First-principles data

Crystal; Symmetry; System; measured; Functional; Remark; Result
Y4Ag2ZnAl; R-3m, rhombohedral; (10-10) facet, 4.4 Å slab; -; rev-vdW-DF2; doubtful: it includes the strain energy of another functional's geometry; surface energy per unit area 1.3 J m⁻²
PdNi6; R-3m; Co substituting for Ni (site 2 of 3), 16.7% Co; -; r2SCAN; -; "electronic DOS in a window of about ±0.4 eV centered on the Fermi energy 1.105 states/eV per atom; spin polarization around the Fermi energy -72.54 %; total magnetic moment per cell 5.769 Bohr magnetons; largest on-site spin moment 1.943 Bohr magnetons"
Nb2IrPdSi2; Pmc21, orthorhombic; (010) facet, 22.0 Å slab; -; HSE06; -; electronic DOS in a window of about ±0.2 eV centered on the Fermi energy 0.457 states/eV per atom
niobium oxydibromide; P-1, triclinic; free-standing 2D crystal, 1-layer; -; r2SCAN; doubtful; direction-averaged hole mass m_h (harmonic mean) 4.682 m_0
Ag2TcI6; R-3, rhombohedral; free-standing 2D crystal, 1-layer; -; r2SCAN+rVV10; -; "mean distance to the closest neighbouring atom 2.771 Å; z_max − z_min of the atomic positions 3.139 Å; cell length a 7.241 Å"
TbNi2P2; I4/mmm; (100) surface, 3.8 Å film; -; PBEsol; -; "mean distance to the closest neighbouring atom 2.294 Å; film thickness (nucleus to nucleus) 2.104 Å; shortest interatomic distance d_min 2.179 Å"
IrSbP; P21/c, monoclinic; (010) facet, 12.3 Å slab; -; sX-LDA; -; theoretical band gap 0.2 eV
W5MoAlNi; Pmm2, orthorhombic; -; -; HSE06; -; "electronic DOS in a window of about ±0.4 eV centered on the Fermi energy 0.454 states/eV per atom; Voigt–Reuss–Hill shear modulus 151.8 GPa; Young's modulus E in the Hill approximation 386.9 GPa; frequency of the highest optical mode at Γ in the computed cell 358.6 cm-1; mixing enthalpy with respect to P-4m2 W5MoAl2 and P-4m2 W5MoNi2 -6.968 meV per atom; Hill-averaged Poisson ratio 0.274"
In5AlAs6; Pm, monoclinic; neutral Al antisite on the In site (site 4 of 5), periodic cell with 24 atoms; -; HSE06; -; "theoretical widest band gap in the vicinity of the Fermi level 0.787 eV; theoretical ε(lowest unoccupied) − ε(highest occupied) 0.787 eV"
Sc2Zr6SO; Fm-3m; -; -; MACE-MPA-0 (machine-learned potential); -; "shear sound speed (polycrystalline) 2.913 km/s; Debye temperature from elastic constants 351.7 K"
BaGa3Al4; P4/mmm, tetragonal; Ga-site Si (8-fold site), 1-in-24 replacement; -; SevenNet-0 (machine-learned potential); -; substitution energy 0.2 eV
CoCu4Al5; C2/m, monoclinic; (010) facet, 8.0 Å slab; -; LDA; -; E_vac − E_F 4.9 eV
Hf3S5Te; P31m, trigonal; -; -; rVV10; -; "elastic constant C13 9.05 GPa; elastic constant C33 33.99 GPa; elastic constant C44 8.41 GPa; Hill-averaged Poisson ratio 0.232"
Cd4HgO5; C2/m; -; -; PBEsol; -; "electronic DOS in a window of about ±0.2 eV centered on the Fermi energy 0.291 states/eV per atom; Voigt–Reuss–Hill shear modulus 34.25 GPa; Young's modulus E in the Hill approximation 95.13 GPa; Hill-averaged Poisson ratio 0.389; longitudinal wave velocity of the polycrystalline aggregate 4.519 km/s; shear sound speed (polycrystalline) 1.927 km/s"
Nb2Pd; Fmmm, orthorhombic; -; -; r2SCAN; -; electronic DOS in a window of about ±0.4 eV centered on the Fermi energy 0.720 states/eV per atom
La2Rh4ZnGa3; P-4m2, tetragonal; neutral Ga vacancy defect (5-fold site), 30-atom supercell, elemental reference states; -; SevenNet-l3i5 (machine-learned potential); -; ΔE_f 2.0 eV
ordered Mg0.4Cd0.6Te; C2, monoclinic; (100) facet, 5.1 Å slab; Mg0.4Cd0.6Te (alloy, F-43m): band gap 2.35 eV (film, 5 K); HSE06; -; theoretical band gap 2.3 eV
potassium hexachloroniobate(IV); P-3m1, trigonal; -; K2NbCl6 (Fm-3m): formation enthalpy -1594 kJ/mol; r2SCAN; -; formation energy from the elements -1.9 eV atom⁻¹
Y2CI2; P-3m1, trigonal; neutral I vacancy defect, 45-atom supercell, elemental reference states; -; r2SCAN; doubtful: it includes the strain energy of another functional's geometry; ΔE_f 2.5 eV
magnesium boronitride; P4/mmm, tetragonal; B-site Fe, 1-in-8 replacement; -; r2SCAN; doubtful; substitution energy 3.5 eV
CuAlSe2; R3m; (11-20) surface, 11.9 Å film; -; PBEsol; -; electron affinity χ 4.4 eV
Zr3TiTe8; R-3m; -; -; SevenNet-0 (machine-learned potential); doubtful: it includes the strain energy of another functional's geometry; formation energy from the elements -0.9 eV atom⁻¹
Ni5Sn; R32, rhombohedral; -; -; HSE06; doubtful: the cells may be in different spin or electronic states, so their differences needn't come from the stated change; "electronic DOS in a window of about ±0.4 eV centered on the Fermi energy 0.424 states/eV per atom; spin polarization around the Fermi energy -36.05 %; largest on-site spin moment 0.862 Bohr magnetons"
cubic Laves phase ScAl2; -; neutral interstitial C atom, periodic cell with 24 atoms; -; LDA; -; electronic DOS in a window of about ±0.4 eV centered on the Fermi energy 0.495 states/eV per atom